Calculated properties

α-Sn by PBE → volume 36.5 Å³/atom; vs experiment: volume = 34.19 Å³/atom (diffraction)